Computed values

ordered BaZr0.5Ti0.5O3 in P4/mmm, biaxial ε∥ = +2%, (100) plane by DFT (PBE) (remark: doubtful) -> direction-averaged hole mass mh (harmonic mean) 1.283 m0
4H-zinc sulfide in P6_3mc by DFT (PBE) (remark: without LO-TO splitting) -> highest phonon wavenumber at q = 0 (without LO–TO splitting) 324 cm⁻¹; vs measured: ZnS (F-43m): highest zone-centre phonon 276.9 cm⁻¹ (inelastic neutron scattering at room temperature)